Pb2SnTiO6 (space group Pmm2) by HSEsol → calculated energy band gap 3.01 eV
InGaAlP₃ (space group P3m1) by HSE06@PBE → calculated energy band gap 1.78 eV
La₃FeAl₂O₉ (space group P4/mmm), +2.4% biaxial strain in the (001) plane, other dimensions held by DFT (PBEsol) → calculated energy band gap 0.00 eV
MnFe₇ (space group P2/m) by DFT (PBE) → calculated energy band gap 0.00 eV
Mg₆SnZnSe₈ (space group C2/m), -2% biaxial strain in the (001) plane by HSE06@PBE → calculated energy band gap 0.74 eV
W₂CoGa (space group Fm3̄m) by r2SCAN meta-GGA → calculated energy band gap 0.00 eV
AgLiTa2O6 (space group Cmmm), at 6 GPa by DFT-LDA → calculated energy band gap 1.41 eV
Al₄P₃Sb (space group Amm2) by HSE06 hybrid DFT → calculated energy band gap 1.07 eV
CuCo₄InS₈ (space group F4̄3m), at 4 GPa by DFT (PBE) → calculated energy band gap 0.50 eV
RhCo (space group R-3m), +2% uniaxial strain along [11-20] by vdW-DF-cx → calculated energy band gap 0.00 eV
SiGe₁₁ (space group P3m1), +1.5% uniaxial strain along [11-20] by HSEsol (remark: doubtful: the step to a band edge, which was taken from another method's bands, may not hold here) → calculated energy band gap 0.00 eV
Ga₂B₂N₃P (space group P3m1), on the lattice of Al2B2N3P by DFT-LDA → calculated energy band gap 0.00 eV
CoAl₃ (space group P4/mmm), +1.2% uniaxial strain along [100] by DFT (PBE) → calculated energy band gap 0.00 eV
PtS2, sheet, on the lattice of PtSe2 by HSE06 hybrid DFT → calculated energy band gap 2.11 eV
ScGaO₃ (space group Pnma) by r2SCAN meta-GGA → calculated energy band gap 4.77 eV
TlSe-type TlS by DFT (PBEsol) → calculated energy band gap 0.25 eV [experimental value: band gap 0.94 eV (thermal gap from electrical transport)]